r²SCAN+rVV10 gives Ag2MgSiTe4 (I-4) a modulus of elasticity in shear of 14 GPa and an elastic modulus of 37 GPa.
fully quasi-harmonic phonons in HSE06 (with r²SCAN's k-mesh correction) gives YAgO2 (R-3m) a HSE06 fully quasi-harmonic mean linear CTE at room temperature of 4.8 ×10⁻⁶ K⁻¹.
r²SCAN+U predicts that CuBe4O5 (P-4m2) has a heat of formation of -2.58 eV per atom.
r2SCAN meta-GGA gives WGe2 (P6222) a mass density of 12.09 g/cm³, a cohesive energy per atom of 5.02 eV per atom and an electronic density of states at the Fermi level N(E_F) of 0.206 per eV per atom. In the lab, WGe2 (MoSi2 type, I4/mmm) shows a density of 12.1 g/cm³ (X-ray density, Ge-rich limit of homogeneity range, X-ray powder diffraction).
r2SCAN meta-GGA predicts that LiCaN (No. 14) has a net spin moment of 0.00 Bohr magnetons per atom.
r²SCAN+U predicts that La2Cu2O5 (No. 55) has a bulk modulus B of 133 GPa.
HSE06 hybrid DFT predicts that Cu2Ti3Nb2O12 (C2) has a heat of formation of -2.60 eV per atom.
r²SCAN+rVV10 predicts that LuHf3NiIr3Bi4 (No. 160) has a heat of formation of -0.67 eV per atom.
HSE06 with spin-orbit coupling where it matters, over all directions predicts that Ca3HfSn2N6 (No. 164) has a m_e* of 0.63 mₑ.
r2SCAN meta-GGA gives Sc8ZrN6 (R-3) a mass density of 4.16 g/cm³, an energy above the lowest-energy combination of other phases of 30 meV per atom, a cohesive energy per atom of 6.18 eV per atom and an electronic density of states at the Fermi level N(E_F) of 0.33 per eV per atom.
HSE06 hybrid DFT predicts that AgIn5S8 (No. 216) has a calculated energy band gap of 1.00 eV. When AgIn5S8 (Fd-3m) is measured, the band gap is 1.8 eV (300 K).
r²SCAN+rVV10 predicts that Ag6SiO4(SO4) (No. 141) has an average volume per atom of 13.3 Å^3/atom. When it is measured, the volume is 13.75 Å³/atom (diffraction).